First-principles data

formula, space group, experiment, theory, result
rhombohedral Na2Ta4O11, R-3c, "a = 6.198, c = 36.56 Å (293 K, diffraction)", GGA-PBE, a 6.267 Å; lattice parameter c 36.986 Å
rhombohedral CdCl2, R-3m, "a = 3.846, c = 17.479 Å", r2SCAN0, a 3.857 Å; lattice parameter c 18.327 Å
transjordanite (Ni2P), -, "a = 5.893, c = 3.402 Å (powder X-ray diffraction)", AM05, a 5.793 Å; lattice parameter c 3.311 Å
tetragonal KCuF3, I4/mcm, "a = 5.855, c = 7.85 Å (tetragonal distorted perovskite, 298 K, larger tetragonal cell, X-ray powder diffraction)", rVV10, a 5.849 Å; lattice parameter c 7.952 Å
L12 Cu3Au, Pm-3m, "a = 3.748 Å (Cu3Au I, 291 K, X-ray diffraction)", PBE+D3, a 3.719 Å
Ba2YInSe5, Cmc21, "a = 4.252, b = 18.74, c = 13.271 Å (153 K, diffraction, on the paper's own axes)", LAK, a 4.337 Å; b 19.301 Å; lattice parameter c 13.646 Å
tetragonal perovskite BaTiO3, -, "a = 4, c = 4.03 Å (tetragonal perovskite (E2_1))", vdW-DF3-opt2, a 3.975 Å; lattice parameter c 4.066 Å
hexagonal Ti2CS, P63/mmc, "a = 3.21, c = 11.2 Å (hexagonal)", r2SCAN+rVV10, a 3.195 Å; lattice parameter c 11.199 Å
A15 Mo3Al, Pm-3n, a = 4.95 Å (A15), GGA-PBEsol, a 4.919 Å
rock salt HfC, Fm-3m, "a = 4.64 Å (powder, X-ray diffraction)", RPBE, a 4.678 Å
orthorhombic Cs2HgSn3Se8, P212121, "a = 7.92, b = 12.666, c = 18.538 Å (293 K, diffraction, on the paper's own axes)", HSE06+D3, a 7.868 Å; b 12.348 Å; lattice parameter c 18.328 Å
CoSb3 skutterudite, -, "a = 9.039 Å (skutterudite, 298 K)", optB88-vdW, a 9.135 Å
monoclinic KPb2Cl5, P21/c, -, LAK, a 8.904 Å; b 8.046 Å; lattice parameter c 12.715 Å; unit cell parameter beta 90.04 degrees
modified-fluorite RuO2, -, a = 4.859 Å (time-of-flight neutron powder diffraction), HSEsol, a 4.807 Å
monoclinic KAsSe2, Cc, -, rVV10, a 7.801 Å; b 10.423 Å; lattice parameter c 12.897 Å; unit cell parameter beta 109.36 degrees
B2 RuAl, Pm-3m, a = 2.992 Å (diffraction), r²SCAN, a 2.981 Å
monoclinic CaAlSiN3, Cc, -, rev-vdW-DF2, a 9.882 Å; b 5.668 Å; lattice parameter c 5.053 Å; unit cell parameter beta 90.15 degrees
cubic Fe2MnGa, Fm-3m, -, DFT-LDA, a 5.548 Å
A15 Nb3Sn, Pm-3n, a = 5.29 Å, GGA-PBE, a 5.318 Å
CdI2-type MgI2, -, "a = 4.15, c = 6.89 Å (CdI2 type (C6))", r2SCAN-L, a 4.164 Å; lattice parameter c 7.121 Å
tetragonal Tl4CdI6, P4/mnc, "a = 9.231, c = 9.595 Å (293 K, diffraction)", optB86b-vdW, a 9.143 Å; lattice parameter c 9.655 Å
L12 TiRh3, -, "a = 3.823 Å (AuCu3 type, alloys with 73 to 80 at.% Rh)", MS2, a 3.809 Å
monoclinic CuHg(SeO3)2, P21/c, -, r2SCAN+D3, a 7.547 Å; b 10.326 Å; lattice parameter c 7.432 Å; unit cell parameter beta 94.46 degrees
tetragonal PbTiO3, P4mm, "a = 3.904, c = 4.151 Å (tetragonal)", HSE06+D3, a 3.853 Å; lattice parameter c 4.137 Å